Experiment gives GaInO3 (β-Ga2O3 type, C2/m) a band gap of 3.3 eV (approximate). PW91 gives GaInO3 II a computed band gap of 1.10 eV.

DFT (PBEsol) predicts that Mg2SSe (P3m1) has a computed band gap of 2.74 eV.

r2SCAN meta-GGA predicts that SnWO5 (I4mm) has a computed band gap of 2.66 eV.

r2SCAN meta-GGA gives SnGeO4 (Pnc2) a computed band gap of 2.10 eV.

HSE06@PBE predicts that SnSiO4 (Pmmm) (external pressure of 20 GPa) has a computed band gap of 4.66 eV.

GW (G0W0 from PBE) predicts that Ti2CO2 (I-4m2) (external pressure of 12 GPa) has a computed band gap of 1.28 eV.

AM05 gives CaY2CrO6 (R-3) a computed band gap of 0.00 eV.

PBE+D3(BJ) predicts that YLaTe6 (Amm2) (+0.5% (001) biaxial strain) has a computed band gap of 0.00 eV.

HSE06@PBE gives AlGaInSb3 (Imm2) a computed band gap of 0.84 eV.

As measured, unstrained TiBaO3 (tetragonal, P4mm) has a band gap of 3.2 eV (approximate). GW (G0W0 from PBEsol) gives orthorhombic TiBaO3 (uniaxial [001] strain of +1.5%) a computed band gap of 3.94 eV.

As measured, LaCoO3 (R-3c) at ambient pressure has a band gap of 0.3 eV (at an unstated temperature, by optical conductivity). HSEsol gives cubic LaCoO3 (Pm-3m) (at 10 GPa) a computed band gap of 2.15 eV.

DFT (PBE) gives AlCo2Mo (P4/mmm) a computed band gap of 0.00 eV.

SCAN predicts that BaSrInBiSe6 (F-43m) has a computed band gap of 0.00 eV.

optB88-vdW predicts that Sn4ZrSe10 (P-3m1) has a computed band gap of 0.34 eV.

GW (G0W0 from PBE) predicts that cubic perovskite PbCsBr3 has a computed band gap of 2.19 eV.

DFT (PBEsol) predicts that Lu2YF9 (P-3m1) (uniaxial [11-20] strain of +3%, laterally clamped) (remark: doubtful) has a computed band gap of 6.58 eV.